compound  symmetry  case  functional  remark  result  observed
ordered CdS0.5Se0.5  P3m1  neutral native S interstitial (S_i), cell size N_atoms = 36  HSE06  doubtful: the step to a band edge, which was taken from another method's bands, may not hold here  calculated largest eigenvalue gap in the neighborhood of the Fermi level 1.677 eV; calculated energy gap between occupied and unoccupied states 1.677 eV  -
HfSnO4  Cmmm  in-plane biaxial strain of +3%, (001)-oriented, i.e. {001} in the tetragonal setting  HSE06  -  calculated largest eigenvalue gap in the neighborhood of the Fermi level 3.761 eV; calculated energy gap between occupied and unoccupied states 3.761 eV  -
ordered BaZr0.5Ti0.5O3  Fm-3m  F on the O site (F_O), 1-in-24 replacement  r2SCAN  -  calculated largest eigenvalue gap in the neighborhood of the Fermi level 2.901 eV; calculated energy gap between occupied and unoccupied states 0.000 eV  undoped BaZr0.5Ti0.5O3 (alloy, Pm-3m): band gap = 3.3 eV (diffuse reflectance)
low cristobalite (silica)  -  neutral vacant Si site (Va_Si), cell size N_atoms = 24  B3LYP  -  calculated largest eigenvalue gap in the neighborhood of the Fermi level 3.853 eV; calculated energy gap between occupied and unoccupied states 2.134 eV; total spin moment m_s of the cell 4 μ_B; maximum local spin moment 0.828 μ_B  undoped SiO2 (amorphous, fused silica): band gap = 9.0 eV (298 K)
ordered Ge1.5Si1.5N4  Pm  Sb on the Ge site (Sb_Ge) (site 2 of 3), 1-in-6 replacement  PBE+D3(BJ)  -  calculated largest eigenvalue gap in the neighborhood of the Fermi level 1.717 eV; calculated energy gap between occupied and unoccupied states 0.000 eV  -
KAlSeTe  Fmmm  Pb substituting for Al, 1 in 8  BLYP  -  calculated largest eigenvalue gap in the neighborhood of the Fermi level 1.593 eV; calculated energy gap between occupied and unoccupied states 0.000 eV  -
Al3PAsSb  Cm  Ge on the Sb site (Ge_Sb), 1-in-6 replacement  r²SCAN+D3(BJ)  -  calculated largest eigenvalue gap in the neighborhood of the Fermi level 0.828 eV; calculated energy gap between occupied and unoccupied states 0.000 eV  -
In3AlP3As  R3m  neutral P vacancy, 32-atom cell  WC  doubtful: the moment doesn't fit the electron count, so bands are partly filled on this k-mesh  calculated largest eigenvalue gap in the neighborhood of the Fermi level 0.509 eV; calculated energy gap between occupied and unoccupied states 0.000 eV  -
willemite-II Si3N4  I-43d  Ga substituting for Si, 8.33% Ga  HSE06+D3(BJ)  -  calculated largest eigenvalue gap in the neighborhood of the Fermi level 5.146 eV; calculated energy gap between occupied and unoccupied states 0.000 eV  undoped Si3N4 (amorphous): band gap = 5.0 eV (stoichiometric)
ordered In0.25Ga0.75Te0.25Se0.75  P3m1  P on the Te site (P_Te), at a (0001) biaxial strain of -0.75% (ordered structure's axes), site fraction 1/4  PBE+D3(BJ)  doubtful: the moment doesn't fit the electron count, so bands are partly filled on this k-mesh  calculated largest eigenvalue gap in the neighborhood of the Fermi level 0.255 eV; calculated energy gap between occupied and unoccupied states 0.000 eV  -
MoSSe  P-6m2  -  HSEsol  -  calculated largest eigenvalue gap in the neighborhood of the Fermi level 0.975 eV; calculated energy gap between occupied and unoccupied states 0.975 eV  MoSSe (P3m1): band gap = 1.96 eV (film, 1 layer, 13 K, scanning tunnelling spectroscopy)
ordered GaAs0.5Sb0.5  P3m1  -  PBE0  -  calculated largest eigenvalue gap in the neighborhood of the Fermi level 0.922 eV; calculated energy gap between occupied and unoccupied states 0.922 eV  GaAs0.5Sb0.5 (alloy, F-43m): band gap = 0.81 eV